Calculated properties

GeSnI4, two-dimensional (2D) nanosheet, under an in-plane biaxial strain of -0.75% | PET-OMAD-S+D3(BJ) (machine-learned potential) | strain energy per atom 0.479 meV per atom | average in-plane stress σ2D (+ tensile, − compressive) -0.200 N/m
NiAs-type MgTe in P63/mmc, -1% biaxial strain in the (10-10) plane | GW (G0W0@PBE) | calculated bandgap 1.5 eV; vs measured: unstrained MgTe (phase not stated): band gap 3.49 eV
rock-salt HfN in Fm-3m | DFT (PBEsol) | cell volume per atom 11 Å³/atom; vs measured: volume 11.53 Å³/atom (diffraction)
Ga2NI in P-6m2, No. 187 | r²SCAN+rVV10 | calculated density 5.437 g/cm3 | ⟨dNN⟩ 2.409 Å | unit cell dimension a 3.268 Å | cell parameter along the c axis 18.52 Å | mean distance d_avg of the 3 nearest atoms from the I site 3.132 Å